[r2SCAN meta-GGA] ferruccite (NaBF4): shear modulus G = 14.2 GPa, modulus of elasticity in tension = 37 GPa
[r2SCAN meta-GGA] Nb2W7In in P4/mmm, No. 123, spin-paired calculation: shear modulus G = 95 GPa, modulus of elasticity in tension = 249 GPa
[r2SCAN meta-GGA] GdSc2B6 in C2/m: shear modulus G = 172 GPa, modulus of elasticity in tension = 390 GPa
[r2SCAN meta-GGA] Co5Ni3B7 in Imm2, No. 44: shear modulus G = 134.9 GPa, modulus of elasticity in tension = 348 GPa
[r2SCAN meta-GGA] MAB phase Mn2AlB2 in Cmmm, No. 65: shear modulus G = 140 GPa, modulus of elasticity in tension = 313 GPa [observed: shear modulus 102 GPa (with 9 to 12 vol% of impurity phases, at 300 K, by resonant ultrasound spectroscopy, on a polycrystal), Young's modulus 243 GPa (with 9 to 12 vol% of impurity phases, at 300 K, by resonant ultrasound spectroscopy, on a polycrystal)]
[r2SCAN+rVV10] RbAg2EuTe4 in P4mm, No. 99: shear modulus G = 17 GPa, modulus of elasticity in tension = 43 GPa
[r2SCAN meta-GGA] Li2Ga3 in I41/amd, No. 141: shear modulus G = 38 GPa, modulus of elasticity in tension = 90 GPa
[r2SCAN meta-GGA] ScIr3Al2 in P-3m1, No. 164: shear modulus G = 120.3 GPa, modulus of elasticity in tension = 306 GPa